First-principles data

NaCl-type lanthanum monoxide, +3% biaxial strain in the (001) plane
functional: DFT-PBEsol
300 K lattice-scattering resistivity in the basal plane: 19.15 μΩ·cm
phonon-limited resistivity along the c axis at 300 K: 17.47 μΩ·cm
total EPC strength λ: 0.635
electronic mean free path at T = 300 K: 5.113 nm
experiment: unstrained LaO (Fm-3m): electron–phonon coupling constant 0.68 (polycrystal, by McMillan's formula, McMillan equation); unstrained LaO (NaCl type, Fm-3m): resistivity 270 μΩ cm (300 K)

TaAu5 in P2/m, #10
functional: r²SCAN+D3(BJ)-ATM
mean atomic volume: 17 A^3/atom

Hg2SSe in P63mc, #186
functional: DFT-HSE06
computed E_gap: 0.0 eV

Nb2MoRu in Fm-3m, #225
functional: vdW-DF-C09
mean atomic volume: 16 A^3/atom